* BaAl2NbO6 in I-42m, No. 121: revTPSS calculated band gap 0.00 eV
* TiPdZn6 in C2/m, No. 12: DFT (PBEsol) calculated band gap 0.00 eV
* Co5Cu7 in Cmmm: HSE12s calculated band gap 0.00 eV
* Mg4Mo3WN8 in Imm2, No. 44: GW (G₀W₀@r2SCAN) calculated band gap 1.24 eV
* Hf6CoSe2 in P-62m, No. 189, under uniaxial strain of +1.6% in the [1-100] direction: rVV10 calculated band gap 0.00 eV
* tetradymite-type Sb2SeTe2: HSE06+D3 calculated band gap 0.27 eV [measured: band gap 0.34 eV (296 K, optical transmission)]
* Lu2ScAlO6 in C2/m, No. 12, under uniaxial strain of -3% in the [010] direction: N12 calculated band gap 3.86 eV
* V5CN4 in R-3m, No. 166: DFT (PBEsol) calculated band gap 0.00 eV
* stannite Cu2ZnGeSe4 in I-42m, No. 121: DFT (r2SCAN) (remark: doubtful: the gap is so narrow that the bands may be crossed or inverted) calculated band gap 0.09 eV [measured: Cu2ZnGeSe4 (phase not stated): band gap 1.63 eV (direct)]
* Al2PSb in Pmc2_1, No. 26: HLE17 calculated band gap 1.60 eV
* Co2Ga2Sn in P-3m1: HSE12 calculated band gap 0.00 eV
* K4NiPdSe4 in C2/m, No. 12, at the lattice parameters of K4NiPdTe4: GW (G₀W₀@r2SCAN) calculated band gap 1.25 eV
* C4H4O2 in P2_1, No. 4: r2SCAN+D3(BJ)-ATM calculated band gap 3.93 eV
* CoAsO4 in Pnc2, No. 30: hybrid DFT (HSE06) calculated band gap 3.31 eV
* PbHgZnTe3 in I4mm, No. 107: DFT (PBEsol) calculated band gap 0.00 eV
* NaSnF2Cl in P2_1/m, No. 11: r2SCANh calculated band gap 4.65 eV
* LiBGeS4 in I-4: hybrid DFT (HSE06) calculated band gap 3.76 eV
* KTlCl4 in I4_1/a, No. 88, ε_biax = +1.5% in the (100) plane: HSE12 calculated band gap 4.25 eV
* CuIn5 in P4/mmm, No. 123, ε_biax = -3% in the (100) plane: hybrid DFT (HSE06) calculated band gap 0.00 eV
* Bi2TaVO8 in P2/c, No. 13: SCAN+rVV10 calculated band gap 2.88 eV
* AgCuHgGeSe4 in Ama2, +2.4% uniaxial strain along [100]: hybrid DFT (HSE06) calculated band gap 0.00 eV
* BaAg2SiSe2Te2 in Fmm2, No. 42: WC calculated band gap 0.17 eV
* CaRuO4 in I4_1/amd, No. 141: OFR2 calculated band gap 0.77 eV
* Mg2ZnHgTe4 in Pmm2, No. 25: DFT (r2SCAN) calculated band gap 1.40 eV
* Os2BC3 in Fmm2: HSE12s calculated band gap 0.00 eV
* KB2BiO6 in R-3: DFT (LDA) calculated band gap 1.89 eV
* C9H8ClNO3 in P-1, No. 2, at 6 gigapascals: evGW0@r2SCAN calculated band gap 4.94 eV
* AlGeTaO6 in P42nm, +1% uniaxial strain along [001]: hybrid DFT (HSE06) calculated band gap 3.69 eV
* HgS in R3m, No. 160: sX-LDA calculated band gap 0.23 eV [measured: HgS (α (trigonal)): band gap 2.0 eV]
* WMoSSe3 in P2_1/m, No. 11: GW (G₀W₀@PBE) calculated band gap 1.24 eV
* AgIn3Sb2Te2 in P-4m2, No. 115: B3LYP calculated band gap 0.76 eV
* monoclinic LaNbO4, +0.75% shear, axes [100] and [010]: hybrid DFT (HSE06) calculated band gap 5.46 eV [measured: LaNbO4 (C2/c): optical gap 4.35 eV (from a fit that allows for excitons, at an unstated temperature, by diffuse reflectance, on a powder)]